Benchmark for ZrZn (Pm-3m)

Melting point: expt.: 1050 °C, or 1323 K (incongruent) | calculated: PET-MAD, by thermodynamic integration, by a universal potential 1524 K
Lattice constant a: expt.: 3.336 Å (CsCl type) | calculated: r²SCAN 3.323 Å; PBEsol 3.294 Å
Volume: expt.: 18.56 Å³/atom (diffraction) | calculated: LDA 17.25 Å³/atom; MACE-MPA-0 (machine-learned potential) 18.55 Å³/atom; the RPA on the volume (on r2SCAN's orbitals) 18.27 Å³/atom; r2SCAN+rVV10 18.16 Å³/atom; WC 17.73 Å³/atom; r²SCAN 18.35 Å³/atom; PET-OMAD-S (machine-learned potential) 17.83 Å³/atom; PBEsol 17.87 Å³/atom; r2SCAN+SOC 18.34 Å³/atom; PET-OMat-S (machine-learned potential) 18.63 Å³/atom; optB88-vdW 18.31 Å³/atom; optB86b-vdW 18.2 Å³/atom; LDA+SOC 17.39 Å³/atom; PBE 18.6 Å³/atom